Q: What does GGA-PBE give for cubic AuGaAl (#216)?
A: The lowest zone-center optical phonon frequency (negative if imaginary) is 156.9 cm^-1.

Q: What does rVV10 give for cubic AuCu2Pt (#216)?
A: The DOS near EF (about ±0.2 eV) is 0.364 states/eV per atom and the avg. Fermi velocity vF is 7.345 10⁵ m/s.

Task: estimate the GGA-PBE result for Li3SbTe3S (R3m).
Answer: me* 0.42 m₀

Q: What does MACE-MPA-0+D3(BJ) (machine-learned potential) give for monoclinic GeTi2O6 (#5) (remark: without LO-TO splitting)?
A: The highest optical phonon frequency at Γ is 872 cm^-1.

Task: estimate the DFT-LDA result for Fe3Rh2Co3Ga2 (P4mm).
Answer: DOS near EF (about ±0.2 eV) 0.654 states/eV per atom, spin polarisation near the Fermi level -46.15 % and maximum spin magnetic moment on a single atom 2.866 μ_B

Task: estimate the HSE result for rock-salt ScN (#225) (+0.75% shear, axes [001] and [110]).
Answer: calculated E_gap 0.90 eV
In experiments on unstrained ScN (Fm-3m), the band gap is 0.9 eV.

Q: What does HSE06@PBE give for hexagonal BN (under uniaxial strain of -1.6% in the [1-100] direction) (remark: doubtful: the k-points may have missed a band edge, or a crossing of bands)?
A: The calculated E_gap is 4.83 eV.
When unstrained BN (hexagonal, P63/mmc) is measured, the band gap is 5.97 eV (bulk).

Task: estimate the WC result for CaCu5-type YNi5 (remark: doubtful: the smearing may have much effect on the result).
Answer: spin polarisation near the Fermi level -6.84 % and maximum spin magnetic moment on a single atom 0.179 μ_B

Q: What does r²SCAN give for cubic MoSn (#198)?
A: The cell volume per atom is 18.5 A^3/atom.

Task: estimate the PBE+D3(BJ) result for trigonal Nb4S5Se3 (#156) (biaxially strained by +1% in the (0001) plane).
Answer: strain-induced change in total energy 2.458 meV/atom and ⟨σ∥⟩ (tension positive) 2.129 GPa

Task: estimate the PBE+D3(BJ) result for trigonal VW2NbS8 (#156) (biaxially strained by +1.5% in the (0001) plane) (remark: doubtful: the average over energy may be far from the value at the Fermi level itself, and can even change the other way).
Answer: DOS near EF (about ±0.4 eV) 0.306 states/eV per atom and spin polarisation near the Fermi level -16.09 %

Task: estimate the GGA-PBE result for tetragonal NiPt (#141) (in the NiCu lattice).
Answer: magnetic moment 0.34 Bohr magnetons per atom
Experiment gives unstrained NiPt (disordered, Fm-3m) a saturation moment per atom of 0.25 μB (disordered, vibrating sample magnetometer).

Task: estimate the GGA-PBE result for monoclinic In4Ga2PAs5 (#5) (biaxially strained by -0.75% in the (001) plane).
Answer: strain-induced change in total energy 0.771 meV/atom and ⟨σ∥⟩ (tension positive) -0.612 GPa

Q: What does GGA-PBE give for orthorhombic Ag3Cu3Sn2 (#25)?
A: The DOS near EF (about ±0.2 eV) is 0.282 states/eV per atom.

Q: What does HSE06@PBE give for Ga2Al2SbAs3 (Cm) (+2.25% biaxial strain in the (010) plane)?
A: The calculated E_gap is 0.75 eV.

Q: What does SevenNet-l3i5 (machine-learned potential) give for tetragonal Sr2TiNbSe6 (#123)?
A: The cell volume per atom is 26.4 A^3/atom.

Task: estimate the GGA-PBEsol result for an ultrathin sheet of Hf2SSe3.
Answer: calculated direct band gap 0.530 eV

Task: estimate the GGA-PBE result for alpha-Fe.
Answer: magnetic moment 2.29 Bohr magnetons per atom
In experiments on it, the saturation moment per atom is 2.216 μB (α, bcc).

Task: estimate the MACE-MPA-0 (machine-learned potential) result for rhombohedral MnNi4 (#166).
Answer: Voigt–Reuss–Hill shear modulus 78.87 GPa, Hill Young's modulus EH 204.7 GPa, elastic constant C11 286.9 GPa, elastic constant C12 107.5 GPa, elastic constant C13 97.69 GPa and elastic constant C33 343.7 GPa
Experiment gives MnNi4 (alloy, Fm-3m) a Young's modulus of 191 GPa (nanoindentation).

Task: estimate the GGA-PBEsol result for beta-tin Si (biaxially strained by +2% in the (001) plane).
Answer: cell volume per atom 15.4 A^3/atom
Experimentally, unstrained Si (Fd-3m) has a volume of 20.02 Å³/atom (298 K, diffraction).

Q: What does revPBE give for orthorhombic PdAgSn8 (#21)?
A: The cell volume per atom is 26.8 A^3/atom.

Q: What does HSE give for tetragonal Sc4AlN5 (#139) (external pressure of 7.5 GPa)?
A: The calculated direct band gap is 1.036 eV.

Task: estimate the PET-OMAD-S (machine-learned potential) result for monoclinic CdAl4O7 (#15) (under uniaxial strain of +2.4% in the [100] direction).
Answer: cell volume per atom 12.3 A^3/atom

Q: What does MACE-MPA-0 (machine-learned potential) give for orthorhombic WMoO4 (#65) (remark: doubtful: it relaxed to a cell whose proportions differ from the given one's by over 8%)?
A: The lowest zone-center optical phonon frequency (negative if imaginary) is 126.1 cm^-1.